First-principles data

PI3 (P63cm, hexagonal)
functional: a switching path (energies and Berry phases in r²SCAN+rVV10)
intrinsic coercive field: 9.7 MV/cm

La3Mg2Be2Si4 (Pmmm, orthorhombic)
functional: r2SCAN meta-GGA
ΔH_f: -0.6 eV per atom

ordered Ba0.5Sr0.5Pd2 (F-43m, cubic)
functional: r2SCAN meta-GGA
ΔH_f: -0.6 eV per atom

ThSnS (P4/nmm, tetragonal)
functional: r2SCAN meta-GGA
ΔH_f: -1.5 eV per atom

ordered SrMg0.75Hg0.25 (Im-3m, cubic)
functional: r²SCAN, from the optical spectrum
intraband plasma frequency: 4.25 eV

Tm2AlGe3 (Pnma, orthorhombic)
functional: r2SCAN meta-GGA
remark: 4f moments left out
net magnetization: 0.0 μB per atom

Pb2MgWO6 (R-3, rhombohedral)
functional: HSE06 hybrid DFT
theoretical bandgap: 3.3 eV

KCu2S2 (P-3m1, trigonal)
functional: r²SCAN+rVV10
smallest principal plasma frequency ħω_p: 1.18 eV
total solar absorptance of a smooth, flat surface: 63 %
negative of the ratio of the real to the imaginary part of the permittivity at 1064 nm: 2.52
spectral reflectance at 1064 nm: 56 %
daylight transmittance at a film thickness of 10 nm: 87 %
reflectivity difference ΔR between polarisations at λ = 1064 nm: 81 points

LaRhSiH (P4/nmm, tetragonal)
functional: DFT (PBEsol)
ρ_ph(300 K) along the most conductive axis: 37.49 μΩ-cm
maximum-to-minimum directional resistivity ratio: 1.23
phonon contribution to the electrical resistivity at 77 K (Ziman formula): 5.85 μΩ-cm
phonon-limited TCR at room temperature: 0.40 % per K
electron mean free time in the Drude model at room temperature: 11.1 fs
DFT-PBEsol intraband plasma frequency: 3.32 eV

LaGaSe2 (R-3m)
functional: r²SCAN+rVV10
D_calc: 5.23 g/cm3
formation energy with respect to competing phases: 210 meV/atom
cohesive energy (E_coh): 4.60 eV per atom

CaYPd (Pnma, orthorhombic)
functional: DFT (PBE)
D_calc: 4.82 g/cm3
formation energy with respect to competing phases: 28 meV/atom
cohesive energy (E_coh): 3.85 eV per atom
density of states at the Fermi level: 0.89 per eV per atom

YNb4TcRu4 (P4/m)
functional: r2SCAN meta-GGA
formation energy with respect to competing phases: 42 meV/atom
density of states at the Fermi level: 0.65 per eV per atom

CaCu2Si2 (I4/mmm)
functional: PBEsol, at 300 K with vibrations
vibrationally corrected PBEsol equilibrium volume at room temperature: 15.98 A^3/atom
experiment: volume 16.32 Å³/atom (diffraction)

ScPtZn (Cmcm, orthorhombic)
functional: DFT (PBEsol)
ρ_ph(300 K) along the most conductive axis: 9.17 μΩ-cm
maximum-to-minimum directional resistivity ratio: 2.40
phonon contribution to the electrical resistivity at 77 K (Ziman formula): 2.40 μΩ-cm
phonon-limited TCR at room temperature: 0.359 % per K
electron mean free time in the Drude model at room temperature: 14.1 fs
DFT-PBEsol intraband plasma frequency: 4.93 eV

Li3Sc6Pt4Sb7 (R3, rhombohedral)
functional: HSE06 hybrid DFT
theoretical smallest direct gap: 0.94 eV
D_calc: 7.33 g/cm3
formation energy with respect to competing phases: 129 meV/atom

LiCuTeI6 (R3, rhombohedral)
functional: r²SCAN+rVV10
average volume per atom: 35 A^3/atom